{"formula": "MnKSb(1 0 0)", "sg": "P4/nmm", "case": "d_slab = 6.8 Å", "xc": "PBEsol", "remark": "not the ground state", "D(E) averaged from about 0.2 eV below to about 0.2 eV above EF [states/eV per atom]": 0.581, "spin polarization P close to the Fermi level [%]": 64.21, "largest on-site spin moment [Bohr magnetons]": 2.977}
{"formula": "Sn2Ag5Au5", "sg": "C2/m", "case": "substitutional In impurity at the Sn site, 1-in-6 replacement", "xc": "AM05", "D(E) averaged from about 0.4 eV below to about 0.4 eV above EF [states/eV per atom]": 0.288}
{"formula": "In2Te", "sg": "C2/m", "xc": "MACE-MPA-0 (machine-learned potential)", "formation energy [eV atom⁻¹]": -0.2, "observed": "In2Te (phase not stated): formation enthalpy -19 kcal/mol (298 K)"}
{"formula": "Ni4Ga3Ge", "sg": "R3", "case": "neutral N interstitial, 32-atom cell", "xc": "HISS", "D(E) averaged from about 0.4 eV below to about 0.4 eV above EF [states/eV per atom]": 0.208}
{"formula": "Mo2Ti3Si3", "sg": "Amm2", "case": "neutral Si-site vacancy (site 3 of 4), 32-atom supercell", "xc": "HSE06", "D(E) averaged from about 0.4 eV below to about 0.4 eV above EF [states/eV per atom]": 0.527}
{"formula": "CaCu2Ga3", "sg": "P6/mmm", "xc": "HSE06", "D(E) averaged from about 0.4 eV below to about 0.4 eV above EF [states/eV per atom]": 0.215}
{"formula": "TiS", "sg": "P63/mmc", "case": "substitutional C impurity at the S site, 1-in-18 replacement", "xc": "HSE06", "substitution energy E_sub [eV]": 2.4}
{"formula": "TiSi4C5", "sg": "I-4", "case": "neutral Si on the C site (next to 4 Si), 40-atom supercell, referenced to the pure elements", "xc": "r2SCAN", "E_f [eV]": 3.1}
{"formula": "PaCs2F7", "sg": "C2/c", "case": "neutral H at an interstitial site, 40-atom supercell, referenced to the pure elements", "xc": "vdW-DF2", "remark": "doubtful: it includes the strain energy of another functional's geometry", "E_f [eV]": 2.8}
{"formula": "CuAg3Au12", "sg": "P4/mmm", "case": "neutral Cu on the Ag site (site 1 of 2), 32-atom supercell, referenced to the pure elements", "xc": "r2SCAN", "E_f [eV]": 0.2}
{"formula": "Rh2Pt7", "sg": "P-31m", "case": "(10-10) surface, 4.1 Å film", "xc": "HSE06", "E_vac − EF [eV]": 5.1}
{"formula": "CrRbSe2(11-20)", "sg": "R-3m", "case": "d_slab = 3.8 Å", "xc": "PET-OMat-S (machine-learned potential)", "surface energy γ [J/m2]": 0.2}
{"formula": "Sb2OS2", "sg": "P4/nmm", "xc": "r²SCAN+D3(BJ)", "mean atomic volume [A^3/atom]": 20, "observed": "Sb2OS2 (P-1): volume 22.01 Å³/atom (diffraction)"}
{"formula": "Rh5Y4Ca(1 1 0)", "sg": "P4/mmm", "case": "d_slab = 9.6 Å", "xc": "r2SCAN", "calculated VBM–CBM gap [eV]": 0.0}
{"formula": "CoFeSi", "case": "slab model of the (010) surface, roughly 7 Å in thickness, outermost Co sites occupied by Zr", "xc": "HSE06", "remark": "doubtful", "E_vac − EF [eV]": 3.3}
{"formula": "ZnBaS2", "sg": "P42/m", "xc": "optB88-vdW", "C44 [GPa]": 19.43, "maximum zone-centre vibrational frequency of the computational cell [cm-1]": 298.5, "νH": 0.299, "longitudinal sound speed in the polycrystalline material [km s⁻¹]": 3.809, "transverse elastic wave velocity in the polycrystal [km s⁻¹]": 2.038, "Debye temperature from elastic constants [K]": 214.1}
{"formula": "Cu4Pd(0 1 0)", "sg": "C2/m", "case": "d_slab = 3.7 Å", "xc": "r2SCAN", "remark": "doubtful", "E_vac − EF [eV]": 4.8}
{"formula": "Sn2NiRuTa2", "sg": "I-42d", "xc": "LAK", "remark": "doubtful: it includes the strain energy of another functional's geometry", "formation energy [eV atom⁻¹]": -0.2}
{"formula": "thortveitite-type Sc2Ge2O7", "sg": "C2/m", "case": "substitutional Se impurity at the O site (site 2 of 3), 1-in-21 replacement", "xc": "HSE06", "lattice parameter a [Å]": 6.441, "cell length b [Å]": 8.835, "c-axis lattice parameter [Å]": 5.015, "⟨dNN⟩ at the dopant site [Å]": 2.213, "relative change in volume per atom [%]": 2.497}
{"formula": "AlScBi2O6", "sg": "R3", "xc": "PBEsol", "remark": "doubtful", "directionally averaged hole effective mass (harmonic mean) [m0]": 1.934}
{"formula": "Ag2BaGeSeTe3", "sg": "P1", "xc": "HSE06", "remark": "doubtful", "calculated widest gap in the density of states around EF [eV]": 0.434}
{"formula": "BiBa2", "sg": "I4/mmm", "xc": "MS-PBEl", "D(E) averaged from about 0.4 eV below to about 0.4 eV above EF [states/eV per atom]": 0.531}
{"formula": "SnGa6(1 0 1)", "sg": "P4/nbm", "case": "d_slab = 7.1 Å", "xc": "r2SCAN", "D(E) averaged from about 0.2 eV below to about 0.2 eV above EF [states/eV per atom]": 0.344}
{"formula": "Au3AgK4C8", "sg": "Fmmm", "xc": "rMS-RPBEl", "remark": "doubtful: it includes the strain energy of another functional's geometry", "E_mix (ref. KAgC2 and KAuC2, both P42/mmc) [meV atom⁻¹]": -0.274}